{"formula": "TiP-type ZrAs", "sg": "P63/mmc, No. 194", "case": "started as P63/mmc", "xc": "PET-OMat-S (machine-learned potential)", "average volume per atom [Å³ per atom]": 21, "measured": "volume 20.16 Å³/atom (diffraction)"}
{"formula": "ZnO", "sg": "F-43m", "xc": "PBEsol+D3(BJ)", "average volume per atom [Å³ per atom]": 12, "measured": "ZnO (P63mc): volume 11.90 Å³/atom (293 K, diffraction)"}
{"formula": "Cd3ZnS4", "sg": "Cm, No. 8", "case": "-2.4% uniaxial strain along [100]", "xc": "HSE06@PBE", "calculated direct gap Eg,dir [eV]": 2.234}
{"formula": "Al6N5As", "sg": "Cm, No. 8", "xc": "DFT (PBEsol)", "DOS within ~0.4 eV of EF [states/eV per atom]": 0.033}
{"formula": "Mo3TlTe3", "sg": "P63/m", "case": "-1.6% uniaxial strain along [0001]", "xc": "DFT (PBEsol)", "avg. transverse strain εT [%]": 0.605}
{"formula": "beta-Ti", "xc": "SevenNet-0 (machine-learned potential)", "E − E_fcc [meV/atom]": -7.81}
{"formula": "Ga3As2Sb", "sg": "Imm2, No. 44", "case": "-3% biaxial strain in the (100) plane", "xc": "DFT (PBEsol)", "ΔE vs. the undeformed cell [meV/atom]": 19.64, "⟨σ∥⟩ (tension positive) [GPa]": -4.265}
{"formula": "ZrVS4", "sg": "P-6m2, No. 187", "xc": "PBE+D3(BJ)", "largest atomic spin magnetic moment [μB]": 0.800}